DFT results

| compound | space group | case | experiment | functional | remark | net moment [μB per atom] |
|---|---|---|---|---|---|---|
| pyrochlore Lu2V2O7 | - | at 4 GPa | Lu2V2O7 (Fd-3m): net moment 0.176 μB/atom (at 5 K, by magnetisation measurements, on a polycrystal) | HSE06 | - | 0.18 |
| Co2BiCu2In | P3m1 | - | - | r2SCAN | - | 0.41 |
| Nb3V2Ga4Sn2 | Pmmn | - | - | PBE | - | 0.00 |
| La6IrO12 | R-3 | - | - | HSE06 | - | 0.05 |
| SmAg2Ge2 | I4/mmm | - | - | mTASK | - | 1.14 |
| Na2BiFeO4 | P2/m | - | - | r2SCAN | - | 0.00 |
| Fe9Mo3Co2 | Amm2 | at 15 GPa | - | r2SCAN | doubtful | 1.75 |
| CrRuPd6 | P4/mmm | - | - | HSE03 | doubtful | 0.99 |
| CuMnGaS3 | P1 | spins up-down-up-down | - | HSE06 | - | 0.00 |
| Fe11Si | Cmmm | spins ferromagnetic | - | OFR2 | - | 1.98 |
| Yb2NiPdSb2 | P-4m2 | - | - | mBEEF | 4f moments left out | 0.00 |
| ZrMn6Ge6 | P6/mmm | spins parallel | - | HSE06 | - | 1.75 |
| KVWO6 | Ima2 | - | - | r2SCAN | - | 0.00 |
| Fe3Al2 | Fdd2 | -2.4% biaxial strain in the (010) plane | - | PBEsol | - | 1.14 |
| PbCrF4 | C2/m | - | - | r2SCAN | - | 0.67 |
| CaFeSb2O6 | R3 | - | - | HSE06 | - | 0.40 |
| AcCuF6 | R-3m | - | - | r2SCANh | not the ground state | 0.25 |
| BaMnWO6 | P312 | - | - | WC | - | 0.33 |
| Pr2Fe2O3Se2 | I4/mmm | -1.5% biaxial strain in the (001) plane | - | PBEsol | - | 1.13 |
| UAuCu4 | F-43m | +2.4% uniaxial strain along [001], other dimensions held | - | HSE06 | not the ground state | 0.35 |
| Ag3CuRu2 | Amm2 | +1.5% biaxial strain in the (001) plane | - | mBEEF | - | 0.65 |
| SrMnBi2 | I-4m2 | at 1.5 GPa | - | rVV10 | - | 0.00 |
| UO2Br | Cmcm | +2.4% uniaxial strain along [100], other dimensions held | - | r2SCAN+D3(BJ) | - | 0.25 |
| TiMnRuAl | F-43m | spins up-up-down-down | - | PBEsol | - | 0.00 |
| FeIn | P6/mmm | spins parallel | - | PBEsol | - | 0.97 |
| RbCoGaF6 | P-31c | - | - | r2SCAN | - | 0.33 |
| CoNiAl2 | Fm-3m | on the lattice of NiAgAl2 | - | PBEsol+SOC | - | 0.22 |
| UCo4B | P6/mmm | - | - | TM | doubtful | 0.13 |
| antiperovskite FeCo3N | - | +2.4% uniaxial strain along [110] | - | PBEsol | - | 1.47 |
| LiFeI4 | P2/m | - | - | HSE06 | - | 0.83 |
| MgFePd6 | I4mm | - | - | PBEsol | - | 0.57 |
| La6Mn2InGaS14 | P3 | spins alternating (0001) planes | - | HSE06 | - | 0.00 |